HSE06 hybrid DFT run on Ta6O13(TeO3)2 [P63/m] finished: calculated least direct gap = 4.47 eV, calculated band gap with spin-orbit coupling = 4.33 eV, calculated least direct gap with spin-orbit coupling = 4.46 eV
HSE06 hybrid DFT run on KGdZnTe3 [Cmcm] finished: calculated least direct gap = 2.14 eV, calculated band gap with spin-orbit coupling = 1.84 eV
HSE06 hybrid DFT run on TlAgCaF6 [P4_2nm] finished: calculated least direct gap = 2.83 eV, calculated band gap with spin-orbit coupling = 2.60 eV, calculated least direct gap with spin-orbit coupling = 2.76 eV
HSE06 hybrid DFT run on K4OI2 [I4/mmm] finished: calculated least direct gap = 2.53 eV, calculated band gap with spin-orbit coupling = 2.52 eV, calculated least direct gap with spin-orbit coupling = 2.52 eV
HSE06 hybrid DFT run on palladium(II) selenide [P4_2/mmc] finished: calculated least direct gap = 0.64 eV, calculated band gap with spin-orbit coupling = 0.13 eV, calculated least direct gap with spin-orbit coupling = 0.60 eV; vs expt.: PdSe (B34, P42/m): band gap = 0.2 eV (polycrystal, thermal gap, n-type)
HSE06 hybrid DFT run on RbIrHCl6 [Pm] finished: calculated least direct gap = 1.45 eV
HSE06 hybrid DFT run on magnesium thiogallate [P-42m] finished: calculated least direct gap = 3.27 eV, calculated band gap with spin-orbit coupling = 3.24 eV
HSE06 hybrid DFT run on RbAlVF6 [Imma] finished: calculated least direct gap = 3.55 eV
HSE06 hybrid DFT run on InGaS3 [P1] finished: calculated least direct gap = 1.63 eV, calculated band gap with spin-orbit coupling = 1.63 eV; vs expt.: InGaS3 (P61): band gap = 2.73 eV (imaging spectroscopic ellipsometry)
r2SCAN+rVV10 run on antimony oxysulfide [C2/m] finished: calculated least direct gap = 1.51 eV, calculated band gap with spin-orbit coupling = 1.40 eV
HSE06 hybrid DFT run on Na4PdGeO6 [C2] finished: calculated least direct gap = 3.38 eV, calculated band gap with spin-orbit coupling = 3.28 eV
HSE06 hybrid DFT run on Cs2NaCmBr6 [Fm-3m] finished: calculated least direct gap = 5.42 eV, calculated band gap with spin-orbit coupling = 5.11 eV
HSE06 hybrid DFT run on BiInS3 [Ama2] finished: calculated least direct gap = 2.11 eV, calculated band gap with spin-orbit coupling = 1.78 eV, calculated least direct gap with spin-orbit coupling = 2.02 eV; vs expt.: BiInS3 (Pnma): band gap = 1.3 eV (film, 500 nm, optical absorption)
r2SCAN+rVV10 run on AgZnBr3 [C2/m] finished: calculated least direct gap = 2.34 eV
r2SCAN+rVV10 run on Pb2YPaS6 [R3] finished: calculated least direct gap = 1.88 eV, calculated band gap with spin-orbit coupling = 1.59 eV
GW (G0W0@r2SCAN) run on Sr2SnSe3 [Immm] finished: calculated least direct gap = 2.30 eV, quasiparticle weight at valence top = 0.77, quasiparticle weight at conduction bottom = 0.79, calculated band gap with spin-orbit coupling = 2.17 eV, calculated least direct gap with spin-orbit coupling = 2.26 eV
r2SCAN meta-GGA run on NaFeN [P21/c] finished: calculated least direct gap = 1.11 eV
r2SCAN+U run on BaSr3Mn4O12 [P-6m2] finished: calculated least direct gap = 2.31 eV
HSE06 hybrid DFT run on RbCeCoF6 [Imma] finished: calculated least direct gap = 4.39 eV
HSE06 hybrid DFT run on C16H12CoN2O4 [Cc] finished: calculated least direct gap = 2.99 eV
HSE06 hybrid DFT run on Sc2O2Se [Fddd] finished: calculated least direct gap = 2.96 eV, calculated band gap with spin-orbit coupling = 2.92 eV
HSE06 hybrid DFT run on Pb2HgO2Cl2 [C2/m] finished: calculated least direct gap = 3.33 eV, calculated band gap with spin-orbit coupling = 2.98 eV, calculated least direct gap with spin-orbit coupling = 3.14 eV
GW (G0W0@r2SCAN) run on RbLiBr2 [Cmcm] finished: calculated least direct gap = 7.33 eV, quasiparticle weight at valence top = 0.82, quasiparticle weight at conduction bottom = 0.87, calculated band gap with spin-orbit coupling = 7.23 eV, calculated least direct gap with spin-orbit coupling = 7.23 eV
HSE06 hybrid DFT run on RbTlS3 [P2_1] finished: calculated least direct gap = 1.93 eV, calculated band gap with spin-orbit coupling = 1.80 eV, calculated least direct gap with spin-orbit coupling = 1.91 eV